Simulation summary

| Formula | Symmetry | Case | Method | Remark | Result | measured |
|---|---|---|---|---|---|---|
| InGaSe3 | P63/mmc | - | MACE-MPA-0 (machine-learned potential) | without LO-TO splitting | highest zone-center phonon 234 cm⁻¹ | - |
| TaNbVN3 | P3m1 | - | PET-OMAD-S (machine-learned potential) | - | formation energy -1.3 eV per atom | - |
| Ga5AlN6 | R3 | - | r²SCAN+D3(BJ) | doubtful: it includes the strain energy of another functional's geometry | formation energy -0.8 eV per atom | - |
| B1 CsBr | - | -4.5% biaxial strain in the (001) plane, other dimensions held | PBEsol+D3(BJ) | - | energy relative to the unstrained cell 32.12 meV/atom; mean in-plane stress, positive in tension -3.051 GPa | - |
| SnSiC2 | P-4m2 | +1.5% biaxial strain in the (110) plane | DFT-PBEsol | - | energy relative to the unstrained cell 5.217 meV/atom; mean in-plane stress, positive in tension 4.321 GPa | - |
| Ba3ZrTi2O9 | P4mm | +2% uniaxial strain along [100] | MACE-MPA-0 (machine-learned potential) | - | energy relative to the unstrained cell 3.107 meV/atom; uniaxial stress, positive in tension 3.588 GPa | - |
| Mg3Y2Bi4 | P-43m | - | MACE-MPA-0 (machine-learned potential) | without LO-TO splitting | highest zone-center phonon 222 cm⁻¹ | - |
| Ga2Al2SbAs3 | P-4m2 | - | DFT-PBEsol | - | elastic constant C13 47.73 GPa; elastic constant C33 100.1 GPa; elastic constant C44 46.33 GPa; Poisson's ratio (Hill average) 0.260; Vickers hardness (empirical estimate) 5.611 GPa; longitudinal speed of sound in a polycrystal 4.988 km/s | - |
| TiSiC2 | P3m1 | - | revPBE | - | electron effective mass 0.75 electron masses | - |
| h-BN | P63/mmc | +1% biaxial strain in the (0001) plane | r²SCAN+rVV10 | - | volume 9 Å³ per atom | unstrained BN (P63/mmc): volume 9.04 Å³/atom (diffraction) |
| Al2AsN | Cm | +0.5% biaxial strain in the (010) plane | DFT-PBEsol | - | volume 16 Å³ per atom | - |
| In2GaAlN4 | P3m1 | P3m1 order with 30% unlike pairs | HSE06@PBE | - | calculated band gap 1.4 eV | - |
| Ni4SiGe | P-6m2 | - | DFT-PBEsol | - | density of states within about 0.2 eV of the Fermi level 0.569 states/eV per atom | - |
| AuZnGa4 | Pmn21 | - | PBE+D4 | doubtful: the average over energy may be far from the value at the Fermi level itself, and can even change the other way | density of states within about 0.4 eV of the Fermi level 0.321 states/eV per atom | - |
| YInN2 | P4/mmm | +2% biaxial strain in the (001) plane, other dimensions held | DFT (r2SCAN) | - | calculated band gap 0.0 eV | - |
| Ni7Pd | Fm-3m | - | DFT-PBEsol | - | bulk modulus 222 GPa | - |
| ScCu2 | I4/mmm | at 10 GPa | PET-OMat-S (machine-learned potential) | - | volume 14 Å³ per atom | - |
| YScNb2O8 | P1 | -1.5% uniaxial strain along [010], other dimensions held | RPBE | - | calculated band gap 2.9 eV | - |
| Pt3Cd3Sn2 | Pm | - | DFT-PBE | - | density of states within about 0.2 eV of the Fermi level 0.329 states/eV per atom | - |
| KZnAs | P63/mmc | - | DFT (LDA) | - | formation energy -0.5 eV per atom | - |
| Ti3S2Se2Te2 | C2/m | - | DFT (LDA) | - | density of states within about 0.2 eV of the Fermi level 0.378 states/eV per atom | - |
| ScSr2TaO6 | Pmm2 | +1.5% uniaxial strain along [100], other dimensions held | PET-OMat-S (machine-learned potential) | - | energy relative to the unstrained cell 2.827 meV/atom; uniaxial stress, positive in tension 4.344 GPa | - |
| GeSi7 | C2/m | -1.5% biaxial strain in the (010) plane | DFT-PBEsol | - | calculated band gap 0.2 eV | - |
| PdIn2Si2 | P-3m1 | - | DFT (LDA) | - | formation energy 0.0 eV per atom | - |
| InAu7O4 | C2/m | - | DFT (r2SCAN) | - | shear modulus (Hill average) 4.80 GPa; Young's modulus (Hill average) 14.11 GPa; Poisson's ratio (Hill average) 0.471; longitudinal speed of sound in a polycrystal 2.734 km/s; transverse speed of sound in a polycrystal 0.643 km/s | - |
| Zn2SSe | R3m | - | optB86b-vdW+U | - | electron effective mass 0.16 electron masses | - |
| orthorhombic La2Ti2O7 | Cmc21 | -1.5% biaxial strain in the (010) plane | DFT-PBEsol | - | energy relative to the unstrained cell 6.727 meV/atom; mean in-plane stress, positive in tension -5.963 GPa | - |
| Fe7Pd | Cmmm | +2% uniaxial strain along [100] | DFT (r2SCAN) | - | density of states within about 0.2 eV of the Fermi level 0.675 states/eV per atom; spin polarisation near the Fermi level -61.20 %; largest spin moment on one atom 2.930 μB | - |
| Hf6Fe16Si7 | Fm-3m | - | DFT-PBE | - | lattice constant a 11.38 Å | a = 11.48 Å (Mg6Cu16Si7 type, X-ray powder diffraction) |
| BaSr2Ti3O9 | P4/mmm | +1.5% uniaxial strain along [110] | DFT-PBEsol | - | mean transverse strain -0.341 % | - |
| Zn7S6Se | Imm2 | - | DFT-PBEsol | - | calculated smallest direct gap 1.769 eV | - |
| CeB3C3 | R3m | -3% biaxial strain in the (0001) plane | DFT (r2SCAN) | doubtful: the cells may be in different spin or electronic states, so their differences needn't come from the stated change | density of states within about 0.2 eV of the Fermi level 0.413 states/eV per atom | - |